Calculated properties

| Compound | Space group | Method | Mean atomic volume [A^3/atom] | lab value |
|---|---|---|---|---|
| tetragonal CeB₄ | P4/mbm | optB88-vdW | 10.6 | volume = 10.64 Å³/atom (diffraction) |
| tetragonal Hf₂Au | I4/mmm | revPBE+D3 | 19.9 | volume = 20.19 Å³/atom (diffraction) |
| Re2C | P63/mmc | MS2 | 11.4 | - |
| cubic LiH | Fm-3m | PET-OMat (a learned potential that was trained on PBE), at its own relaxed structure and not DFT's | 8.0 | volume = 8.16 Å³/atom (diffraction) |